Computed values

formula  space group  case  theory  remark  result  measured
PbS2  #3  (111)-oriented surface  r²SCAN+rVV10  may be polar  surface energy per unit area 0.4 J/m²  -
CsNd2Br7  Cmc21  -  r²SCAN  -  V/N 37 Å3/atom  -
Sn2S  #74  -  r²SCAN  -  G 13 GPa; Young's modulus (Y) 33 GPa  -
HfW6O12  #148  -  r²SCAN  -  density ρ 10.37 g/cm^3; cohesive energy Ec 6.78 eV/atom; DOS(EF) 0.045 per eV per atom  -
ZnAlP2N5  #8  temperature: 300, grain: 20  r²SCAN  -  lattice thermal conductivity along the c axis at 300 K (BTE, r2SCAN) 15.26 W m⁻¹ K⁻¹  -
Li3Ag2F4  #164  -  r²SCAN  -  magnetic moment per atom 0.0 μB per atom  -
ZnGa4P4S  #160  temperature: 300  Boltzmann equation in r²SCAN+rVV10  -  average lattice thermal conductivity at 300 K (r2SCAN+rVV10) 40.2 W m⁻¹ K⁻¹; minimum over directions of the lattice thermal conductivity κl at 300 K from r2SCAN Boltzmann transport 34.81 W m⁻¹ K⁻¹; κL,max/κL,min at 300 K (r2SCAN, BTE) 1.23; average frequency-normalised phonon linewidth at 300 K (Boltzmann transport, r2SCAN) 0.77 %; wave-like tunneling fraction of the lattice thermal conductivity at 300 K from the Boltzmann transport equation with r2SCAN 0.22 %  -
Si3BAs5  #12  -  r²SCAN  -  G 26 GPa; Young's modulus (Y) 63 GPa  -
InSnBi  I41md  -  r²SCAN+rVV10  -  formation energy per atom 0.0 eV/atom  -
In3O  #164  -  r²SCAN  -  K0 53 GPa  -
GeO2  I4/m  (120) surface  r²SCAN  -  surface energy per unit area 0.9 J/m²  -
ilmenite-type CuVO3  #148  temperature: 300  r²SCAN+U  -  κL along c at 300 K (r2SCAN+U, phonon BTE) 2.36 W m⁻¹ K⁻¹  -
MgTi2TaN4  #123  -  r²SCAN, from the optical spectrum  -  ωp,intra 6.71 eV  -
Pt2TiO6  C2/m  -  r²SCAN+U  -  magnetic moment per atom 0.0 μB per atom  -
MgAs2Te2Se2  #166  -  r²SCAN+rVV10  -  magnetic moment per atom 0.0 μB per atom  -
CoNi2Ga2Ge  #19  -  r²SCAN  -  magnetic moment per atom 0.0 μB per atom  -
Cu2HgTiSe4  #111  -  r²SCAN  -  calculated VBM–CBM gap 1.1 eV  -
Cu3Se2S2  #199  -  r²SCAN  -  density ρ 4.63 g/cm^3; signed distance to the hull of all other phases (positive above) 202 meV atom⁻¹; cohesive energy Ec 3.26 eV/atom; DOS(EF) 0.65 per eV per atom  -
6H-BaRuO3  -  -  r²SCAN  -  maximum local moment m_max 1.15 μ_B; Js 0.35 T; abs(P(EF)) 100 %; energy gain of the FM state over the most stable alternative spin configuration 15 meV per magnetic atom  BaRuO3 (3C cubic perovskite, Pm-3m): saturation moment per atom = 0.16 μB
CuMgVO4(OH)  #19  temperature: 300  Boltzmann equation in r²SCAN  without scattering by spins  r2SCAN direction-averaged lattice thermal conductivity κL at 300 K 3.39 W m⁻¹ K⁻¹; minimum over directions of the lattice thermal conductivity κl at 300 K from r2SCAN Boltzmann transport 2.96 W m⁻¹ K⁻¹; κL,max/κL,min at 300 K (r2SCAN, BTE) 1.35  -
Be2B2O5  #4  -  r²SCANh  -  magnetic moment per atom 0.0 μB per atom  -
Ga4GeO4  I-4  -  r²SCAN  -  K0 85 GPa  -
Be16BC7  Fm-3m  compare: mixture  BEEF-vdW  -  DFT formation energy E_form (BEEF-vdW) -0.155 eV/atom; σ(ΔEf) over the BEEF-vdW ensemble 0.185 eV/atom; ensemble spread of the energy of decomposition into competing phases 8 meV atom⁻¹; fraction of the ensemble in which it is lower in energy than the mixture of competing phases 0.00 %  -
ZrSn3O8  #10  temperature: 300  r²SCAN  -  highest principal lattice thermal conductivity (LTC) at 300 K from an r2SCAN phonon BTE calculation 40.39 W m⁻¹ K⁻¹; direction-averaged phonon thermal conductivity of the isotopically pure crystal at 300 K from the Boltzmann transport equation with r2SCAN 31.92 W m⁻¹ K⁻¹; four-phonon contribution to the total scattering rate of heat-carrying phonons at 300 K (BTE, r2SCAN) 3.0 %; phonon mean free path at 50% cumulative lattice thermal conductivity at 300 K (BTE, r2SCAN) 67.6 nm; lattice thermal conductivity κa at 300 K from r2SCAN BTE calculations 25.29 W m⁻¹ K⁻¹; b-axis κl at T = 300 K obtained by solving the BTE with the r²SCAN functional 40.39 W m⁻¹ K⁻¹  -